formula & space group & theory & mean atomic volume [A^3/atom] & expt. \\
\hline
Mo$_{2}$WNb & Immm & PET-OMAD-S (machine-learned potential) & 15.9 & - \\
Mo$_{3}$TaSe$_{2}$S$_{4}$Te$_{2}$ & Cm & rVV10 & 21.7 & - \\
hcp Au & P63/mmc & DFT (PBEsol) & 17.0 & volume 17.77 Å³/atom (diffraction) \\
Cu$_{6}$Y$_{6}$TeSe$_{2}$ & P$\bar{6}$2m & DFT (PBEsol) & 21.3 & - \\